formula  symmetry  case  method  remark  result  measured
MnFeCo2  P4mm  -0.5% uniaxial strain along [100]  r2SCAN  -  calculated band gap 0.0 eV  -
scheelite-type NaO4I  I41/a  -3% biaxial strain in the (001) plane  GLLB-SC  -  calculated minimum direct band gap 4.533 eV  -
CdSc₂S₄ thiospinel  -  -  PBEsol  without LO-TO splitting  highest Γ-point phonon frequency 372 cm-1  -
monoclinic C1 Ge1 Sn2  Cm  -  r2SCAN  -  V/N 22 Å³/atom  -
WZ indium(III) phosphide  -  -  PBE  -  calculated minimum direct band gap 0.752 eV  InP (P63mc): band gap 1.42 eV (nanostructure, 300 K, photoluminescence)
RuCo2PdSi8  Pmmm  -  optB86b-vdW  -  calculated band gap 0.0 eV  -
hexagonal titania  P6₂22  -1% biaxial strain parallel to (101̄0)  PET-OMat-S (machine-learned potential)  -  V/N 20 Å³/atom  unstrained TiO2 (P42/mnm): volume 10.41 Å³/atom (diffraction)
rhombohedral As1 Cl1 Cu1 Sc1  R3m  at the lattice parameters of CuAlAsCl  r2SCAN+rVV10  -  mean density of states in a window of roughly ±0.2 eV centred on EF 0.538 states/eV per atom  -
trigonal Al1 B5 N6  P3m1  under uniaxial strain of -2% in the [11̄00] direction  PBE  -  a-axis length 2.617 Å; lattice constant c 13.23 Å; calculated density 3.454 g cm⁻³; mean NN distance 1.580 Å; d_min(Al–first shell) 1.735 Å; first-shell Al bond distance (max.) 1.910 Å  -
trigonal Bi1 Ge1 Sb3 Te7  P3m1  -3.6% biaxial strain parallel to (0001)  rev-vdW-DF2  -  strain-induced change in total energy 19.33 meV per atom; average of the two in-plane principal stresses (tension taken as positive) -2.778 GPa  -
orthorhombic Ag2 Au1 Ir1  Pmm2  -  PET-OMat-S (machine-learned potential)  -  bulk modulus B 149 GPa  -
tetragonal Bi2 O1 S2  P4/nmm  -  HSE06@PBE  -  calculated minimum direct band gap 1.177 eV  band gap 0.99 eV (tetragonal layered, CeOBiS2 type, powder, diffuse reflectance)
trigonal Ni1 Pd1  P3̄m1  under uniaxial strain of -2.25% in the [11̄00] direction  PET-OMat-S (machine-learned potential)  -  strain-induced change in total energy 3.399 meV per atom; uniaxial stress (tension positive) -3.584 GPa  -
tetragonal Ge1 O8 Si1 Sn2  I4̄  +0.75% biaxial strain parallel to (100)  PET-OMat-S (machine-learned potential)  -  V/N 11 Å³/atom  -
orthorhombic ordered Ta₀.₂₅Nb₀.₇₅N  Pmm2  -  PBEsol  -  mean density of states in a window of roughly ±0.4 eV centred on EF 0.112 states/eV per atom; ΔE vs. Fmm2 order -0.112 meV per atom  -
monoclinic Au1 Cu3 Sn4  P2/m  under an applied pressure of 1.5 GPa  PBE  -  V/N 20 Å³/atom  -
trigonal Ag2 Au1 Cl3  P3̄m1  -  SevenNet-l3i5 (machine-learned potential)  -  V/N 22 Å³/atom  -
rhombohedral Co3 Ge4 Mo1  R3  -  MACE-MPA-0 (machine-learned potential)  -  lowest ω_opt(Γ) (< 0 if imaginary) 105.3 cm-1  -
Sc2PbSnO6  R-3  -  PBEsol  -  V/N 14 Å³/atom  -
trigonal Cd1 Mg1 O6 Zn4  P3m1  under uniaxial strain of +1.5% in the [11̄00] direction  mBJ  -  mh* (harmonic average over directions) 1.396 m₀  -
tetragonal Co1 Pd1 Si2 W8  P422  -  revPBE  -  mean density of states in a window of roughly ±0.4 eV centred on EF 0.514 states/eV per atom  -
cubic Fe3 N1 Pd1  Pm3̄m  under biaxial strain of +3% in the (001) plane, other dimensions fixed  TPSS  -  total magnetic moment per atom 1.7 μB per atom  -
pyrite-type platinum diarsenide  -  -  r2SCAN  -  V/N 18 Å³/atom  volume 17.70 Å³/atom (diffraction)
hexagonal Cu1 Li2 Na1 S2  P6̄m2  -  PBE  -  ΔHf -0.7 eV/atom  -